When Ni$_2$Au (No. 139) (spins alternating (110) planes) is calculated with PBE (remark: doubtful), the density of states within about 0.4 eV of the Fermi level is 1.455 states/eV per atom.
When orthorhombic platinum monogermanide (+1% uniaxial strain along [010]) is calculated with PBEsol, the volume is 16.4 Å³ per atom. Experiment gives unstrained PtGe (Pnma) a volume of 16.08 Å³/atom (diffraction).
When Mo3WTaP5 (P3m1) (under biaxial strain of -2.4% in the (10-10) plane, other dimensions fixed) is calculated with PBEsol, the mean distance to the nearest neighbour is 2.405 Å, the shortest distance from W to its first shell of neighbours is 2.405 Å and the longest distance from W to its first shell of neighbours is 2.417 Å.
When copper (No. 225) is calculated with PBEsol, the bulk modulus is 166 GPa. As measured, it has a bulk modulus of 140 GPa (fcc).